{"formula": "Au2Ag5", "sg": "#12", "xc": "r2SCAN+rVV10", "DOS within ~0.2 eV of E_F [states/eV per atom]": 0.245}
{"formula": "Au2HgGeTe4", "sg": "#121", "case": "+1% uniaxial strain along [100]", "xc": "PET-MAD-S 1.6 (machine-learned potential)", "remark": "without LO-TO splitting", "maximum zone-center phonon frequency (no LO-TO splitting) [cm-1]": 201}
{"formula": "Sn3SSe5", "sg": "#156", "case": "at 2 GPa", "xc": "rVV10", "remark": "doubtful: the gap is so narrow that the bands may be crossed or inverted", "calculated smallest valence-to-conduction band gap at the same k-point [eV]": 0.356, "lab value": "Sn3SSe5 (alloy, P-3m1) at ambient pressure: optical gap 1.41 eV (300 K, piezoreflectance)"}
{"formula": "InAl3S4", "sg": "#186", "xc": "PET-MAD-S 1.6+D3(BJ) (machine-learned potential)", "formation energy per atom [eV per atom]": -0.97}
{"formula": "HfSeH2", "sg": "#107", "xc": "r²SCAN", "orientationally averaged effective hole mass (harmonic average) [m₀]": 0.283}
{"formula": "V2GeN", "sg": "#194", "case": "on the lattice of Ti2GeN", "xc": "HSE06", "calculated bandgap [eV]": 0.00, "lab value": "unstrained V2GeN (P63/mmc): band gap 0 eV (metallic, no gap)"}
{"formula": "FeB2", "sg": "P6/mmm", "xc": "OFR2", "DOS within ~0.2 eV of E_F [states/eV per atom]": 0.767, "mean Fermi velocity ⟨v_F⟩ [10⁵ m/s]": 2.822, "degree of spin polarisation around E_F [%]": -58.89, "largest single-site spin moment (m_max) [μB]": 0.656}
{"formula": "RbK2H2F", "sg": "#139", "case": "+1.5% biaxial strain in the (001) plane", "xc": "HSE06", "calculated smallest valence-to-conduction band gap at the same k-point [eV]": 4.919}
{"formula": "NiAg2In", "sg": "#139", "xc": "r2SCAN+rVV10", "formation energy per atom [eV per atom]": 0.06}
{"formula": "Cs2SrCaBr6", "sg": "#225", "xc": "PBEsol", "frequency of the lowest Γ-point optical mode (negative values denote imaginary frequencies) [cm-1]": -29.73}
{"formula": "WMo2Se2Te4", "sg": "#187", "xc": "r2SCAN+rVV10", "lattice parameter a [angstrom]": 3.451, "c [angstrom]": 21.53, "crystal density [g/cm³]": 7.806, "average distance from each atom to its closest neighbor [angstrom]": 2.658, "smallest first-neighbour distance of tungsten [angstrom]": 2.565, "longest W–X distance (X = first-shell neighbor) [angstrom]": 2.565}
{"formula": "C3BrN", "sg": "#11", "xc": "SCAN+rVV10", "mean atomic volume [Å³ per atom]": 17.9}
{"formula": "GaAl5P5As", "sg": "Cm", "xc": "WC", "orientationally averaged effective hole mass (harmonic average) [m₀]": 0.329}
{"formula": "FrOsF6", "sg": "#166", "xc": "HSE06", "largest single-site spin moment (m_max) [μB]": 1.727}
{"formula": "SnI2 (stannous iodide)", "sg": "#156", "xc": "DD-RSH-CAM", "calculated bandgap [eV]": 2.62, "lab value": "SnI2 (C2/m): band gap 2.4 eV"}
{"formula": "NaMnSe2", "sg": "I-4m2", "xc": "vdW-DF-cx", "total magnetic moment per atom [μB/atom]": 1.00}